In3GaAl3As7 in R3m
functional: r²SCAN
heat of formation: -0.48 eV per atom

Co2RhNi3Sc6 in Immm
functional: PBEsol
bulk modulus B_0: 129 GPa

ordered Mg0.75Cd0.25O in Cmmm
functional: HSE06+BSE
refractive index n at 589 nm with electron-hole interaction: 1.936

ordered Cd0.2Hg0.8Te in R3m
functional: PBEsol
remark: without LO-TO splitting
highest phonon wavenumber at q = 0 (without LO–TO splitting): 148 cm-1
experiment: Cd0.2Hg0.8Te (alloy, F-43m): highest zone-centre phonon 151.5 cm⁻¹ (film, 300 K, far-infrared reflectivity)